{"formula": "β-Si3N4", "sg": "P63/m", "xc": "LDA", "atomic volume [Å3/atom]": 10.3, "measured": "volume 10.42 Å³/atom (diffraction)"}
{"formula": "Al1 As7 In6", "sg": "No. 8", "case": "+1.6% uniaxial deformation along [100]", "xc": "r2SCAN", "strain-induced change in total energy [meV/atom]": 1.312, "uniaxial stress σ (positive in tension) [GPa]": 0.965}
{"formula": "S8 Sn1 Zr3", "sg": "No. 44", "xc": "rev-vdW-DF2", "DOS near EF (about ±0.4 eV) [states/eV per atom]": 0.273}
{"formula": "In1 N4 Sc3", "sg": "No. 47", "xc": "LDA", "remark": "doubtful: it includes the strain energy of another functional's geometry", "formation energy from the elements [eV atom⁻¹]": -1.93}
{"formula": "Se5 Ta2", "sg": "No. 55", "xc": "PBEsol", "atomic volume [Å3/atom]": 28.3}
{"formula": "TiAl", "sg": "P-6m2", "xc": "AM05", "theoretical energy band gap [eV]": 0.00, "measured": "TiAl (phase not stated): band gap 0 eV (metallic, no gap)"}
{"formula": "Bi1 In1 Se3", "case": "isolated sheet", "xc": "PBE", "remark": "doubtful: the k-points may have missed a band edge, or a crossing of bands", "ionisation energy [eV]": 5.93}
{"formula": "Mo1 Te2", "case": "isolated sheet, strained +0.5% along both in-plane axes", "xc": "PBE", "electron affinity χ [eV]": 3.88}